Computed values

## Zr<sub>2</sub>WTi<sub>2</sub>C<sub>5</sub> (space group No. 166)
HSE12s results
average volume per atom: 11.1 Å^3/atom

## Ti<sub>6</sub>Ge<sub>2</sub>Pt (space group No. 189)
PET-MAD-S 1.6 (machine-learned potential) results
average volume per atom: 16.5 Å^3/atom

## Au<sub>2</sub>MgGeS<sub>4</sub> (space group No. 31)
PET-OMat-S (machine-learned potential) results
average volume per atom: 24.1 Å^3/atom

## CaPtO3 (space group Cmcm)
GGA-PBEsol results
average volume per atom: 11.3 Å^3/atom
measured: volume 11.40 Å³/atom (diffraction)

## PdZn<sub>4</sub> (space group No. 71)
r2SCAN meta-GGA results
average volume per atom: 14.1 Å^3/atom

## La<sub>2</sub>InO<sub>2</sub> (space group No. 139), +0.8% biaxial strain parallel to (001)
GGA-PBEsol results
average volume per atom: 23.1 Å^3/atom

## nickel orthogermanate (space group No. 227), under 2.5 GPa
rigid-ion Morse (force field) results
average volume per atom: 10.0 Å^3/atom

## Au<sub>2</sub>CdZn (space group No. 139)
GGA-PBEsol results
average volume per atom: 16.9 Å^3/atom

## Sr<sub>2</sub>Pd<sub>4</sub>As<sub>3</sub>Pb (space group No. 115)
MS-B86bl results
average volume per atom: 21.1 Å^3/atom

## gamma-gallium monoselenide (space group No. 160), under 4.5 GPa
rev-vdW-DF2 results
average volume per atom: 22.3 Å^3/atom
measured: GaSe (P63/mmc) at ambient pressure: volume 24.24 Å³/atom (diffraction)

## delta-TaNi<sub>3</sub>, -2% uniaxial strain parallel to [100]
GGA-PBEsol results
average volume per atom: 11.8 Å^3/atom
measured: unstrained TaNi3 (Pmmn): volume 12.22 Å³/atom (diffraction)

## SrBiSbB<sub>2</sub>O<sub>7</sub> (space group No. 146)
HSE06 hybrid DFT results
average volume per atom: 13.4 Å^3/atom

## K<sub>3</sub>Tl<sub>3</sub>H<sub>4</sub>F<sub>2</sub> (space group No. 5)
r2SCAN+D3(BJ)-ATM+SOC results
average volume per atom: 20.9 Å^3/atom

## TiGaH6 (space group R-3m)
GGA-PBEsol results
average volume per atom: 6.3 Å^3/atom

## SnI3 (space group R-3)
PET-OMat-S+D3(BJ) (machine-learned potential) results
average volume per atom: 46.9 Å^3/atom

## Ag<sub>2</sub>AlBSe<sub>4</sub> (space group No. 82)
HSE06 hybrid DFT results
average volume per atom: 21.9 Å^3/atom

## MnFeGe (space group No. 59), +2.4% biaxial strain parallel to (001)
MACE-MPA-0 (machine-learned potential) results
average volume per atom: 13.8 Å^3/atom

## PtHgF6 (space group R-3), +1.6% uniaxial strain along [0001]
GGA-PBEsol results
average volume per atom: 14.2 Å^3/atom

## Au<sub>2</sub>Sn (space group No. 225)
SCAN results
average volume per atom: 21.6 Å^3/atom

## C<sub>6</sub>H<sub>3</sub>F<sub>3</sub> (space group No. 15)
HSE06+D3 results
average volume per atom: 11.1 Å^3/atom
measured: volume 11.65 Å³/atom (233 K, diffraction)

## Y3GaO6 (space group Cmc21), +2% biaxial strain in the (001) plane
HSE06 hybrid DFT results
average volume per atom: 13.6 Å^3/atom

## PdPt<sub>5</sub> (space group No. 12)
PET-OMat-S (machine-learned potential) results
average volume per atom: 15.5 Å^3/atom

## LuYTl<sub>6</sub> (space group No. 123)
GGA-PBEsol results
average volume per atom: 25.3 Å^3/atom

## Li<sub>2</sub>TeF<sub>6</sub> (space group No. 149)
GGA-PBEsol results
average volume per atom: 12.3 Å^3/atom

## Xe (space group Fm-3m), at 2 GPa
r2SCAN+D3(BJ) results
average volume per atom: 46.9 Å^3/atom

## Sr<sub>2</sub>Mg<sub>2</sub>SiGe (space group No. 99)
r2SCAN meta-GGA results
average volume per atom: 26.0 Å^3/atom

## Ag3TeSe4 (space group C2/m)
GGA-PBEsol results
average volume per atom: 21.5 Å^3/atom

## SbVO<sub>4</sub> (space group No. 36)
PET-OMAD-S (machine-learned potential) results
average volume per atom: 12.6 Å^3/atom

## SrCuZnGe<sub>2</sub> (space group No. 119)
BEEF-vdW results
average volume per atom: 20.2 Å^3/atom

## PbMgSe2 (space group P4/mmm)
MS-B86bl results
average volume per atom: 25.9 Å^3/atom

## Ni<sub>7</sub>Pd<sub>9</sub> (space group No. 139)
MACE-MPA-0 (machine-learned potential) results
average volume per atom: 13.6 Å^3/atom

## LiVNO (space group Pmmn)
GGA-PBEsol results
average volume per atom: 8.2 Å^3/atom